Q: What does r²SCAN give for Be2Cu (Fddd)?
A: The √⟨v_F²⟩ is 11.03 10⁵ m/s.

Task: estimate the Meep, on r²SCAN+U with the gap of HSE06 result for GaCuAg2O4 (P2/m).
Answer: wire-grid polarizer extinction ratio at 365 nm 13.2 dB and transmittance of the wire-grid polariser at a wavelength of 365 nm 71 %

Task: estimate the r²SCAN+rVV10 result for a HfAgRbSe3(210) slab (P21/m).
Answer: surface formation energy 0.50 J m-2

Q: What does r²SCAN+rVV10 give for Au2SrSiSe4 (I222) (remark: with spin-orbit coupling)?
A: The formation energy ΔE_cp relative to the most competing phases is 60 meV atom⁻¹.

Task: estimate the r²SCAN result for TiZrC (C2/m).
Answer: volume per atom 15.2 Å³ per atom

Q: What does DD-r²SCANH with spin-orbit coupling give for ordered Ga0.2Al0.8Sb (Imm2)?
A: The offset of the lowest direct gap above the band gap computed with DD-r²SCANH is 0.29 eV.

Task: estimate the r²SCAN result for a SnSrBr4(001) slab (C2/m).
Answer: surface formation energy 0.09 J m-2

Measurements on MgGeO3 (Pbca) find an optical gap of 5.68 eV (polycrystal, 295 K, diffuse reflectance). Measurements on MgGeO3 (ilmenite, R-3) find a density of 4.97 g/cm³.
Q: What does r²SCANh give for LiNbO3-type MgGeO3?
A: The calculated lowest direct bandgap is 4.71 eV, the calculated E_g^SOC is 4.62 eV, the ρ_calc is 5.15 g/cm3 and the formation energy ΔE_cp relative to the most competing phases is 80 meV atom⁻¹.

Q: What does r²SCANh, of the electrons alone, at long wavelengths give for wurtzite-stannite CdLi2GeS4?
A: The n_max − n_min is 0.110 and the optical refractive index is 2.096.

Q: What does r²SCAN give for W2V2TaSi10 (P6222)?
A: The ρ_calc is 7.77 g/cm3, the formation energy ΔE_cp relative to the most competing phases is 34 meV atom⁻¹, the cohesive energy E_c is 5.70 eV/atom and the density of states at the Fermi energy is 0.37 per eV per atom.

Q: What does r²SCAN give for Ru3GaGe2 (P-3m1)?
A: The volume per atom is 13.5 Å³ per atom.

Q: What does perturbation theory (r²SCAN) give for BiN9 (P-1)?
A: The clamped-ion permittivity ε_∞ used for AMSET transport calculations is 4.2.

Q: What does r²SCAN+rVV10 give for MgK2GeTe4 (I-42m)?
A: The ρ_calc is 4.37 g/cm3, the formation energy ΔE_cp relative to the most competing phases is -28 meV atom⁻¹ and the cohesive energy E_c is 3.07 eV/atom.

Task: estimate the r²SCAN result for a CrV12Si3(013) slab (Pmmm).
Answer: surface formation energy 2.75 J m-2

Q: What does DD-RSH-CAM with spin-orbit coupling give for LiRbO (Pnma)?
A: The calculated band gap is 5.84 eV.

Task: estimate the an optimally tuned hybrid (PBE-based) result for Sr3Y4O9 (R32).
Answer: SR exact-exchange weight from optimal tuning 26.6 % and spread of the WF selected for tuning 1.27 Å²

Task: estimate the r²SCAN result for a GaNi2Mg2(110) slab (C2/c) (spin-unpolarized).
Answer: surface formation energy 1.42 J m-2

Q: What does r²SCAN give for Sc3Se2S2 (C2/m)?
A: The bulk modulus is 67 GPa.

Q: What does r²SCAN give for Ir2Au (P-3m1)?
A: The bulk modulus is 273 GPa.

Task: estimate the r²SCAN, for the best-conducting or the mean polarisation result for Sn4Hf5 (P63/mcm) (remark: above a zero of ε1 at 1.39 eV that is too damped to count).
Answer: lowest plasmon energy (best-conducting or mean polarization) 16.63 eV

Q: What does HSE06, of the electrons alone, at long wavelengths give for Ba3SiO5 (I4/mcm)?
A: The n_max − n_min is 0.007 and the optical refractive index is 1.848.

Task: estimate the Boltzmann equation in r²SCAN result for rocksaline MoMgN2.
Answer: ratio of coherence conductivity κ_c to total lattice thermal conductivity κ_L at 300 K (BTE with the r2SCAN functional) 0.25 %, maximum-to-minimum directional phonon thermal conductivity ratio at 300 K from the r²SCAN functional 2.21, lowest directional κ_L at 300 K (r2SCAN) 30.48 W/(m K), mean phonon Γ/ω (r2SCAN, 300 K) 0.4 % and Tr(κ_L)/3 at 300 K from DFT (r2SCAN) and the Boltzmann transport equation 54.98 W/(m K)

Task: estimate the r²SCAN+rVV10 result for VLi3Se4 (P-43m).
Answer: net magnetic moment μ 0.00 μB/atom

When P (red, triclinic) is measured, the formation enthalpy is -17.6 kJ/mol (298 K).
Q: What does r²SCAN+D4 give for P (P-3m1)?
A: The ΔH_f is 0.05 eV/atom.